When Cl at the O position (site 2 of 4) in Mg6 O7 Zn1 (No. 166) (4.76% Cl doping) is calculated with GGA-PBE, the theoretical largest Eg near the Fermi energy is 1.826 eV and the theoretical HOMO-LUMO gap is 0.000 eV.

When a neutral N vacancy defect (site 1 of 6) in Al4 Ga1 In1 N6 (No. 156) (supercell of 36 atoms) is calculated with GGA-PBE (remark: doubtful), the theoretical largest Eg near the Fermi energy is 2.066 eV.

We ran r2SCAN meta-GGA on P at the S position in ordered ZnS0.5Te0.5 (No. 160) (substitution level 1/7) and found that its theoretical largest Eg near the Fermi energy is 1.013 eV and its theoretical HOMO-LUMO gap is 0.000 eV. In experiments on undoped ZnS0.5Te0.5 (alloy), the band gap is 2.36 eV.

When Cd1 Mg1 S1 Se1 (No. 156) is calculated with RPBE, the theoretical largest Eg near the Fermi energy is 1.623 eV and the theoretical HOMO-LUMO gap is 1.623 eV.

We ran HSE06@PBE on a neutral O vacancy defect (site 3 of 5) in coesite (silicon dioxide) (supercell of 24 atoms) and found that its theoretical largest Eg near the Fermi energy is 6.319 eV and its theoretical HOMO-LUMO gap is 6.319 eV. Experiment gives undoped SiO2 (phase not stated) a band gap of 9.0 eV (300 K).

We ran PBEsol+D3(BJ) on ordered GaTe0.75S0.25 (No. 156) and found that its theoretical largest Eg near the Fermi energy is 0.405 eV and its theoretical HOMO-LUMO gap is 0.405 eV.

We ran PBE+D3(BJ) on MoSSe (P-6m2) (under +0.8% of biaxial strain in the (0001) plane) and found that its theoretical largest Eg near the Fermi energy is 0.521 eV and its theoretical HOMO-LUMO gap is 0.521 eV. When MoSSe (P3m1) is measured, the optical gap is 1.78 eV (film, 1 layer, 0 K, photoluminescence of the neutral exciton).

We ran GGA-PBE on O at the N position (next to 6 Sc) in Al1 N6 Sc5 (No. 12) (substitution level 1/12) and found that its theoretical largest Eg near the Fermi energy is 0.380 eV and its theoretical HOMO-LUMO gap is 0.000 eV.

When Al at the Sn position in O6 Si2 Sn1 (No. 5) (substitution level 1/4) is calculated with HSE06 hybrid DFT, the theoretical largest Eg near the Fermi energy is 4.330 eV, the theoretical HOMO-LUMO gap is 0.392 eV, the net spin magnetic moment per cell is 1 μ_B and the max. atomic spin moment ms is 0.182 μ_B.

We ran GGA-PBEsol on BST 50/50 (BaSrTi2O6) (No. 99) and found that its theoretical largest Eg near the Fermi energy is 1.788 eV and its theoretical HOMO-LUMO gap is 1.788 eV. In the lab, Ba0.5Sr0.5TiO3 (alloy, Pm-3m) shows an optical gap of 3.2 eV (film, spin-coated at 8000 rpm on Si, annealed at 850 C, Tauc plot from reflectance).

We ran TPSS on a sheet of BN and found that its theoretical largest Eg near the Fermi energy is 4.801 eV and its theoretical HOMO-LUMO gap is 4.801 eV.

We ran PBE+D3 on a neutral Sn vacancy defect in tin(IV) sulfide (SnS2) (No. 227) (supercell of 48 atoms) and found that its theoretical largest Eg near the Fermi energy is 0.525 eV and its theoretical HOMO-LUMO gap is 0.086 eV. In the lab, SnS2 (P-3m1) shows a band gap of 2.28 eV (single crystal, p-type, halogen-free vapor transport, 5% excess sulfur).

We ran PBE0@PBE on P at the As position in WZ aluminium arsenide (substitution level 1/18) and found that its theoretical largest Eg near the Fermi energy is 3.034 eV and its theoretical HOMO-LUMO gap is 3.034 eV. As measured, undoped AlAs (zincblende, F-43m) has a band gap of 2.15 eV (300 K, indirect).

When the neutral O interstitial in Al1 Ga2 P3 (No. 119) (supercell of 30 atoms) is calculated with vdW-DF-C09, the theoretical largest Eg near the Fermi energy is 1.521 eV and the theoretical HOMO-LUMO gap is 1.521 eV.

When Ge at the P position in As1 O4 P1 (No. 62) (substitution level 1/8) is calculated with r²SCAN+D3(BJ), the theoretical largest Eg near the Fermi energy is 4.444 eV and the theoretical HOMO-LUMO gap is 0.864 eV.

We ran HSE06@PBE on ordered Ga1.5Al0.5O3 (No. 146) and found that its theoretical largest Eg near the Fermi energy is 4.666 eV and its theoretical HOMO-LUMO gap is 4.666 eV. In experiments on Ga1.5Al0.5O3 (alloy, monoclinic beta, C2/m), the band gap is 5.15 eV (film, XPS energy loss onset).

When a neutral Al-on-Ga antisite (site 1 of 2) in ordered Ga0.5Al0.5N (No. 156) (supercell of 32 atoms) is calculated with DFT-LDA, the theoretical largest Eg near the Fermi energy is 2.737 eV and the theoretical HOMO-LUMO gap is 2.737 eV.

When a neutral N vacancy defect in willemite-II trisilicon tetranitride (supercell of 28 atoms) is calculated with GGA-PBE, the theoretical largest Eg near the Fermi energy is 1.936 eV and the theoretical HOMO-LUMO gap is 0.000 eV. When undoped Si3N4 (amorphous) is measured, the band gap is 5.0 eV (stoichiometric).

When Ge1 Mg2 N4 Si1 (No. 7) is calculated with HSEsol, the theoretical largest Eg near the Fermi energy is 4.531 eV and the theoretical HOMO-LUMO gap is 4.531 eV.

When Sb at the As position (site 3 of 4) in Al1 As4 Ga4 P1 (No. 8) (substitution level 1/12) is calculated with r2SCAN meta-GGA, the theoretical largest Eg near the Fermi energy is 0.957 eV and the theoretical HOMO-LUMO gap is 0.957 eV.

When Al2 Ga1 P3 (No. 156) is calculated with GGA-PBEsol, the theoretical largest Eg near the Fermi energy is 1.469 eV and the theoretical HOMO-LUMO gap is 1.469 eV.

We ran GGA-PBEsol on Ge1 Mg2 O6 Si1 (No. 8) and found that its theoretical largest Eg near the Fermi energy is 3.168 eV and its theoretical HOMO-LUMO gap is 3.168 eV.

When Y at the Zn position (site 5 of 6) in ordered Cd0.25Zn0.75O (No. 8) (substitution level 1/12) is calculated with r²SCAN+rVV10, the theoretical largest Eg near the Fermi energy is 0.840 eV and the theoretical HOMO-LUMO gap is 0.000 eV. Experimentally, Cd0.25Zn0.75O (alloy, P63mc) has a band gap of 2.46 eV (film, near-band-edge luminescence).

When Ga at the Al position (next to 1 As and 3 P) in ordered AlP0.5As0.5 (No. 8) (-3.6% equibiaxial strain in (11-20) ∥ cubic {110}, replacing 1 in every 18) is calculated with DFT-LDA, the theoretical largest Eg near the Fermi energy is 0.737 eV and the theoretical HOMO-LUMO gap is 0.737 eV.